formula & space group & system & functional & remark & result & experimental value \\
\hline
SnSb2Te4 & R-3m & -0.8% biaxial strain in the (0001) plane & rev-vdW-DF2 & - & strain normal to the (0001) plane 0.972 % & - \\
MnFeNi2 & Pmmm & -2% biaxial strain in the (100) plane & PET-OMat-S (machine-learned potential) & - & energy relative to the unstrained cell 8.057 meV/atom; mean in-plane stress, positive in tension -5.441 GPa & - \\
Ca3Ag3PSb2 & P-6, no. 174 & - & PBEsol & - & calculated band gap 0.00 eV & - \\
Ti2NbVO8 & C2/m, no. 12 & P = 3 GPa & PBE & - & longest distance from V to its first shell of neighbours 1.997 Å; change in volume -1.395 % & - \\
Zr4CAs4 & I4/mmm & at 1.5 GPa & MACE-MPA-0+D3(BJ) (machine-learned potential) & - & volume 24.9 Å³ per atom & - \\
Mg3Si & P6_3/m, no. 176 & - & PBE & doubtful: the k-mesh, or the interpolation on it, may be too coarse & density of states within about 0.2 eV of the Fermi level 0.353 states/eV per atom & - \\
yttrium orthoniobate & P2/c, no. 13 & - & PBEsol & - & transverse speed of sound in a polycrystal 3.505 km/s; elastic Debye temperature 509.5 K & - \\
Ca2GdCo6Zn9 & P6/mmm & - & PBE+U & - & volume 15.8 Å³ per atom & - \\
manganese monoselenide & P6_3/mmc, no. 194 & biaxially strained by +1% in the (10-10) plane & MACE-MPA-0 (machine-learned potential) & - & energy relative to the unstrained cell 1.175 meV/atom; mean in-plane stress, positive in tension 0.931 GPa & - \\
ordered Hf0.25Zr0.75N & Pm-3m, no. 221 & keeping the HfTi3N4 lattice & r2SCAN & - & density of states within about 0.2 eV of the Fermi level 0.265 states/eV per atom; shear modulus (Hill average) 234.2 GPa; Young's modulus (Hill average) 610.0 GPa; elastic constant C11 1155 GPa; elastic constant C12 194.6 GPa; elastic constant C44 138.3 GPa & - \\
gamma-silver monoiodide & - & initialized in the I-4m2 phase & PBE & - & calculated band gap 1.33 eV & band gap 2.8 eV (zincblende) \\
gallium monoselenide & - & sheet, uniaxial strain of +1% parallel to the shortest primitive vector & PW91 & - & ionization potential 5.86 eV & - \\
arsenious oxide & P-3m1, no. 164 & - & PET-MAD-S 1.6 (machine-learned potential) & - & volume 11.6 Å³ per atom & As2O3 (P21/c): volume 16.25 Å³/atom (100 K, diffraction) \\
ordered Mg0.5Zn0.5O & P3m1, no. 156 & under uniaxial strain of +2% in the [0001] direction & PBEsol & - & lattice constant a 3.245 Å; lattice constant c 15.72 Å; density 4.227 g/cm³; mean distance to the nearest neighbour 1.976 Å; shortest distance from Mg to its first shell of neighbours 1.964 Å; longest distance from Mg to its first shell of neighbours 1.996 Å & - \\
Mn2Au & Cmcm, no. 63 & - & PET-OMat-S (machine-learned potential) & doubtful: it relaxed to a cell whose proportions differ from the given one's by over 8% & energy of formation 0.14 eV per atom & - \\
NiCuAl3 & P3m1, no. 156 & P = 5 GPa & PBEsol & - & lattice constant a 4.012 Å; lattice constant c 4.832 Å; density 5.010 g/cm³; mean distance to the nearest neighbour 2.398 Å; shortest distance from Ni to its first shell of neighbours 2.378 Å; longest distance from Ni to its first shell of neighbours 2.712 Å & - \\
cubic CsHgCl3 & Pm-3m, no. 221 & under uniaxial strain of -1.5% in the [110] direction & MACE-MPA-0 (machine-learned potential) & - & energy relative to the unstrained cell 0.669 meV/atom; uniaxial stress, positive in tension -0.454 GPa & - \\
Ga2Al2SnO8 & C2/m, no. 12 & biaxially strained by -1% in the (100) plane & PBEsol & - & volume 11.1 Å³ per atom & - \\
brucite-type H2CoO2 & - & biaxially strained by -0.8% in the (0001) plane & rev-vdW-DF2 & - & spin polarisation near the Fermi level -99.88 %; largest spin moment on one atom 2.610 μB; energy relative to the unstrained cell 0.355 meV/atom; mean in-plane stress, positive in tension -1.320 GPa & - \\
GeSb2SeTe3 & - & sheet, +2.4% uniaxial strain in its plane, at right angles to a shortest lattice vector & LDA & doubtful & ionization potential 5.77 eV & - \\
Li2Ni3TeO8 & R-3m, no. 166 & - & r2SCAN & - & largest spin moment on one atom 1.210 μB & - \\
Al4TeSe2S & - & sheet & r2SCAN & doubtful & electron affinity 3.74 eV & - \\
Ni3In3Sn2 & Pm, no. 6 & - & r2SCAN & - & density of states within about 0.2 eV of the Fermi level 0.410 states/eV per atom & - \\
ordered W0.75Mo0.25O3 & Pmm2, no. 25 & - & r2SCAN & - & calculated smallest direct gap 0.681 eV & - \\
In2GaSe3 & - & sheet, ε = +1% along the shortest lattice translation, zero transverse strain & PBEsol & - & electron affinity 4.30 eV & - \\
WSSe & P-6m2 & - & rSCAN & - & calculated smallest direct gap 1.059 eV & WSSe (alloy, P63/mmc): optical gap 1.77 eV (1 layer, micro-photoluminescence peak) \\
Al3Ga3N4As2 & Amm2, no. 38 & P = 20 GPa & PBEsol & - & longest distance from As to its first shell of neighbours 2.394 Å; change in volume -14.76 % & - \\
ordered SnS0.5Se0.5 & R-3m, no. 166 & - & PET-OMAD-S (machine-learned potential) & - & volume 24.9 Å³ per atom & - \\
Dy4Mn5Co3 & P6_3/mmc, no. 194 & - & PBE & - & volume 15.7 Å³ per atom & - \\
Hf2ZrSnSe8 & R3m, no. 160 & - & SevenNet-l3i5 (machine-learned potential) & - & volume 24.6 Å³ per atom & - \\
Ge4SSe2Te & Pm & +1.5% uniaxial strain along [100] & GW (G0W0@PBE) & - & calculated band gap 0.97 eV & - \\
příbramite (CuSbSe2) & Pnma & - & PBEsol & - & hole mass (harmonic mean over directions) 0.983 m_e & - \\